First-principles data

DFT-HSE06 predicts that Na2LiAlP2 [Cmce] has a calculated E_gap of 2.61 eV.
DFT-HSE06 gives CuAlP2S6 [R3] a calculated E_gap of 3.20 eV.
r²SCANh predicts that La7Cu16ZrO32 [P1] has a calculated E_gap of 1.08 eV.
DFT-r2SCAN gives sodium hexafluoroscandate [R3] a calculated E_gap of 7.90 eV.
DFT-r2SCAN gives Mg2Zn3SeS4 [I-4m2] a calculated E_gap of 2.96 eV.
DFT-HSE06 predicts that rock-salt RbI [Fm-3m] has a calculated E_gap of 4.84 eV. Experimentally, it has a band gap of 6.24 eV (from Wannier series limit, n=1 and 2 lines, optical exciton series).
DFT-HSE06 gives barium phosphide [I-42d] a calculated E_gap of 0.77 eV.
DFT-HSE06 gives In2GeTe [I-42d] a calculated E_gap of 0.39 eV.
DFT-HSE06 gives KSr2Si4O10F [P-1] a calculated E_gap of 6.61 eV.
DFT-HSE06 gives h-gallium telluride a calculated E_gap of 0.73 eV. Experimentally, GaTe (P63/mmc) has a smallest direct gap of 1.45 eV (film, optical transmission).
DFT-HSE06 gives LiMoO2(PO4) [Pna21] a calculated E_gap of 4.10 eV.
r²SCANh predicts that TaON [C2/m] has a calculated E_gap of 3.34 eV. Experimentally, it has a band gap of 2.03 eV (powder, optical).
DD-r²SCANH with spin-orbit coupling predicts that KAg2PS4 [I-42m] has a calculated E_gap of 2.74 eV. In experiments on it, the band gap is 2.92 eV (powder, optical absorption edge).
r²SCAN+rVV10 predicts that Pb3Te2Se [P-3m1] has a calculated E_gap of 0.86 eV.
DFT-HSE06 gives lithium thiocyanate [Pnma] a calculated E_gap of 4.68 eV.
DFT-HSE06 gives Ba2GeSe4 [P21/m] a calculated E_gap of 2.41 eV.
DFT-HSE06 gives Ho2O2Se [P-3m1] (remark: 4f levels left out) a calculated E_gap of 3.14 eV.
r²SCAN+D4 gives rhombohedral GeSe [R3m] a calculated E_gap of 0.48 eV. When GeSe (orthorhombic, Pnma) is measured, the band gap is 1.1 eV (indirect).
r²SCAN0 predicts that Be31CoO32 [Fmm2] has a calculated E_gap of 6.94 eV.
r²SCAN0 gives Mg8Sc15InO32 [R-3m] a calculated E_gap of 7.04 eV.
DFT-HSE06 gives lanthanum hafnate [P21/c] a calculated E_gap of 5.30 eV. When La2Hf2O7 (amorphous) is measured, the optical gap is 5.45 eV (film, indirect, annealed at 900 C, transmittance Tauc plot).
DFT-HSE06 predicts that MgZn2S3 [Cmc21] has a calculated E_gap of 3.84 eV.
DFT-r2SCAN predicts that AgCuCdSiS4 [I-4] has a calculated E_gap of 1.27 eV.
DFT-HSE06 predicts that calcium orthogermanate [Pbam] has a calculated E_gap of 4.62 eV.